First-principles data

Calculations on orthorhombic Al2InYN4 (space group Pmm2) with DFT (PBEsol) yield a formation energy from the elements of -0.9 eV per atom.
Calculations on Hf3ZrO8 (space group P-1) with DFT (PBE) yield a formation energy from the elements of -3.5 eV per atom.
Experimentally, RhO2 (P42/mnm) has a formation enthalpy of -245 kJ/mol (extrapolated from measurements at 850 to 1,050 K, at 298 K, from a solid-state electrochemical cell's emf). Calculations on RhO2 (space group Fm-3m) with LAK (remark: doubtful: it includes the strain energy of another functional's geometry) yield a formation energy from the elements of -0.8 eV per atom.
Calculations on monoclinic CoFe7 (space group C2/m) with MACE-MPA-0 (machine-learned potential) yield a formation energy from the elements of 0.0 eV per atom.
Calculations on ZrPt3Si3Ge (space group Pm) with PW91 (remark: doubtful: it includes the strain energy of another functional's geometry) yield a formation energy from the elements of -0.5 eV per atom.
With r²SCAN+rVV10, we obtain for ZrTaMoSi6 (space group P2) (remark: doubtful: it includes the strain energy of another functional's geometry) a formation energy from the elements of -0.5 eV per atom.
Calculations on Zr5S9Se (space group P3m1) with PBE+D3(BJ) yield a formation energy from the elements of -1.6 eV per atom.
Calculations on Co2BeGa (space group Fm-3m) with DFT (PBEsol) yield a formation energy from the elements of -0.3 eV per atom.
Calculations on monoclinic In2Sc5N7 (space group C2/m) with SCAN (remark: doubtful: it includes the strain energy of another functional's geometry) yield a formation energy from the elements of -1.5 eV per atom.
With optB88-vdW, we obtain for orthorhombic ordered CdSe0.8Te0.2 (space group Imm2) a formation energy from the elements of -0.6 eV per atom.
With r2SCAN meta-GGA, we obtain for monoclinic NbTa2VO8 (space group Pm) (remark: doubtful: it includes the strain energy of another functional's geometry) a formation energy from the elements of -2.9 eV per atom.
With rev-vdW-DF2, we obtain for rhombohedral Bi2CoTe4 (space group R-3m) a formation energy from the elements of -0.1 eV per atom.
Calculations on tetragonal Pb2YNaO6 (space group P4/mmm) with DFT-LDA (remark: doubtful: it includes the strain energy of another functional's geometry) yield a formation energy from the elements of -1.7 eV per atom.
With optB88-vdW, we obtain for hexagonal WNbTe4 (space group P-6m2) (remark: doubtful: it includes the strain energy of another functional's geometry) a formation energy from the elements of -0.2 eV per atom.
Calculations on 1T-TiSe2 (space group P-3m1) with rVV10 yield a formation energy from the elements of -1.1 eV per atom.
Calculations on rhombohedral ordered In0.5Ga0.5P0.5As0.5 (space group R3m) with PET-MAD-S 1.6 (machine-learned potential) yield a formation energy from the elements of -0.4 eV per atom.